First-principles data

With r²SCAN, we obtain for B19 MoRh in Pmma a volume of 14.5 Å³/atom.
Calculations on Nd₂Ti₃O₈Br₂ in Pbcn, No. 60 with r2SCAN+rVV10 yield a volume of 14.8 Å³/atom.
Calculations on La₅AgS₈ in I4̄, No. 82 with r²SCAN yield a volume of 23.8 Å³/atom.
Calculations on CaAl₂O₄ in P2₁, No. 4 with r²SCAN yield a volume of 12.8 Å³/atom. When CaAl2O4 (P21/c) is measured, the volume is 12.73 Å³/atom (diffraction).
Calculations on wurtzite CdS with r2SCAN+rVV10 yield a volume of 25.0 Å³/atom. Experimentally, CdS (P63mc) has a volume of 25.12 Å³/atom (diffraction).
Calculations on Rb₂Pb₂O₃ in I2₁3, No. 199 with HSEsol yield a volume of 23.2 Å³/atom.
With r2SCAN+rVV10, we obtain for Ca₃Bi₂O in Pbam, No. 55 a volume of 26.4 Å³/atom.
Calculations on pyrite-type MgSe₂ in Pa3̄, No. 205 with r2SCAN+rVV10 yield a volume of 22.2 Å³/atom.
With r²SCAN, we obtain for Ti₅CO₂N₂ in C2/m, No. 12 a volume of 9.7 Å³/atom.
With r²SCAN, we obtain for Mg₈Pd in I4/mmm, No. 139 a volume of 20.6 Å³/atom.
Calculations on MgMnN₂ in Pna2₁, No. 33 (treated as non-magnetic) with r²SCAN yield a volume of 11.1 Å³/atom.
With r²SCAN, we obtain for Fe₂Ga₃ in P3̄m1, No. 164 a volume of 14.7 Å³/atom.
Calculations on FeSbTe in P2₁/c, No. 14 (treated as non-magnetic) with r²SCAN yield a volume of 20.4 Å³/atom.
With r²SCAN, we obtain for ScCu₂Si₂ in I4/mmm, No. 139 a volume of 14.5 Å³/atom.
With r2SCAN+U, we obtain for Cu5O2(AsO4)2 in P-1 a volume of 11.6 Å³/atom.
With r²SCAN, we obtain for Ba2InGaO5 in Imma a volume of 15.7 Å³/atom.
With r2SCAN+U+rVV10, we obtain for Cu₃MgV₄O₁₄ in P1, No. 1 a volume of 13.1 Å³/atom.
With r2SCAN+rVV10, we obtain for Ba₅Bi₂O₂ in C2/m, No. 12 a volume of 34.2 Å³/atom.
Calculations on tI32-BaGe₃ with r²SCAN yield a volume of 24.6 Å³/atom.
Calculations on In2Zr3Te6 in C2/m with r2SCAN+rVV10 yield a volume of 30.7 Å³/atom.
Calculations on MgZn₂Te₃ in Cc, No. 9 with HSE yield a volume of 30.6 Å³/atom.
Calculations on Nb₆NiRh in Pm3̄, No. 200 with r²SCAN yield a volume of 16.7 Å³/atom.
With r²SCAN, we obtain for ScCoAl in Amm2, No. 38 a volume of 15.5 Å³/atom.
Calculations on RuIrO₄ in Cmmm, No. 65 with r²SCAN yield a volume of 10.5 Å³/atom.
With HSE, we obtain for La₃ScO₆ in R3̄, No. 148 a volume of 16.4 Å³/atom.
With r²SCAN, we obtain for HfVTc in Imma a volume of 16.4 Å³/atom.
With r²SCAN, we obtain for HfTi₂C₃ in P3̄m1, No. 164 a volume of 10.9 Å³/atom.
With r2SCAN+U, we obtain for TlV4O8 in Cm a volume of 11.4 Å³/atom.
Calculations on Gd2S3-type Sc2O3 in Pnma with r²SCAN yield a volume of 10.3 Å³/atom. Measurements on Sc2O3 (Ia-3) find a volume of 11.96 Å³/atom (diffraction).
With GGA-PBEsol, we obtain for Pd₅TlAs in P4/mmm, No. 123 a volume of 16.1 Å³/atom.
With HSE, we obtain for ordered AgBSe₁.₅S₀.₅ in C2, No. 5 a volume of 18.3 Å³/atom.
Calculations on BaLa₄Cu₄FeO₁₃ in P4/m, No. 83 with r2SCAN+rVV10 yield a volume of 12.4 Å³/atom.